Benchmark for BaMn3Ti18O38 (R-3)

Volume: calculated: r2SCAN+U 11 Å³/atom | expt.: 10.95 Å³/atom (diffraction)